rutile NiF2 (P42/mnm): theory against experiment

C13: calculated: PBE 82.7 GPa; HSE06 88.7 GPa; r2SCAN+U 95.7 GPa; BEEF-vdW 72.5 GPa; PBEsol 99 GPa; HSEsol 101 GPa; PBE0 89.5 GPa; RPBE 67.9 GPa; AM05 92.5 GPa; r2SCAN 98.3 GPa; r2SCAN+D3 101 GPa; optB86b-vdW 91.7 GPa; r2SCAN+rVV10 102 GPa; LDA 120 GPa | measured: 90.9 GPa (300 K, ultrasonic pulse superposition)
Debye temperature: calculated: SevenNet-l3i5 (machine-learned potential) 434.8 K; LDA 419 K; PBE 433.3 K; rVV10 399 K; CHGNet 0.3.0 (machine-learned potential) 318.3 K; r2SCAN 446 K; r2SCAN0 470 K; vdW-DF3-opt2 400 K; r2SCANh 457 K; PBEsol 431.2 K; revPBE 425 K; PBE+U 434 K; HSE06 466 K; PBE0 466 K | measured: 459 K (single crystal, from elastic constants)
C66: calculated: PBE 85.9 GPa; PBE0 98.4 GPa; PBEsol 98.2 GPa; r2SCAN+D3 106 GPa; r2SCANh 106 GPa; rVV10 93.7 GPa; HSE06 97.8 GPa; HSEsol 108 GPa; BLYP 81 GPa; r2SCAN+rVV10 108 GPa; rev-vdW-DF2 93.4 GPa; LDA 112 GPa; BEEF-vdW 81.2 GPa; r2SCAN 104 GPa | measured: 99.4 GPa (300 K, ultrasonic pulse superposition)